alpha-Na3AlF6 by vdW-DF-cx -> volume 12.1 A^3/atom; vs experimental value: volume = 11.79 Å³/atom (295 K, diffraction)
Fe2TiO4 (space group Imma) by PBE+D3 (remark: D3 may have made this false; in the model cell's axes, which needn't be the real crystal's) -> elastic constant C11 208 GPa, elastic constant C12 125 GPa, elastic constant C13 139 GPa, elastic constant C33 221 GPa, elastic constant C44 38.0 GPa, elastic constant C66 25.3 GPa
ZnAl2O4 spinel by rev-vdW-DF2 -> elastic constant C33 284 GPa, elastic constant C44 140 GPa, elastic constant C66 140 GPa; vs experimental value: C44 = 139 GPa (spinel, single crystal, 298 K, Brillouin scattering)
Cu2ZnSnSe4 (space group I-42m) by PBE+D3 (remark: without LO-TO splitting) -> ω_max(Γ) 225 1/cm; vs experimental value: Cu2ZnSnSe4 (I-4): highest zone-centre phonon = 236 cm⁻¹ (powder, Raman)
CsLu7S11 (cesium lutetium sulfide) (space group Cmce), on the r2SCAN+rVV10 structure by HSE06 with spin-orbit coupling -> computed lowest direct bandgap 2.86 eV
scheelite HfGeO4 by LAK -> bulk modulus B 235 GPa; vs experimental value: bulk modulus = 242 GPa (high-pressure angle-dispersive powder X-ray diffraction)
β-SeCl4 by LDA -> formation energy -0.58 eV per atom; vs experimental value: formation enthalpy = -183 kJ/mol (298 K)
1T-CrTe2 by r²SCAN -> total magnetic moment per atom 0.86 μB/atom; vs experimental value: saturation moment per atom = 0.5667 μB